DFT results

K6H4IBr in C2/m | DD-r2SCANH | calculated minimum direct band gap: 6.459 eV
MgAgAs-type LuNiSb, at 4 GPa | PET-OMAD-S (machine-learned potential) | mean atomic volume: 19.1 Å^3/atom; vs lab value: LuNiSb (F-43m) at ambient pressure: volume 20.04 Å³/atom (diffraction)
Al2AsSb in Pmm2 | PET-MAD-S 1.6 (machine-learned potential) (remark: without LO-TO splitting) | highest-frequency Γ mode without LO–TO splitting: 361 cm⁻¹
TiMo4Al3 in I4/mmm | EAM (force field) (remark: doubtful: the cell is unstable against strain in DFT) | B0: 99 GPa
hafnium germanate in I41/amd | hybrid DFT (HSE06) | calculated bandgap energy: 6.25 eV
NaAgHgGeSSe3 in P1, +1% biaxial strain in the (010) plane | DFT-PBEsol | mean atomic volume: 26.0 Å^3/atom
InAl3P2As2 in P-4m2, +2% uniaxial strain along [110], other dimensions held | DFT (r2SCAN) | mean nearest-neighbour distance: 2.452 Å | shortest bond length from Al to its first coordination sphere: 2.417 Å | longest center-to-vertex distance in the Al coordination polyhedron: 2.459 Å
Ba2LuFeO6 in Fm-3m | DFT (r2SCAN) (remark: not the ground state; doubtful) | hole effective mass (harmonic mean over directions): 1.955 m0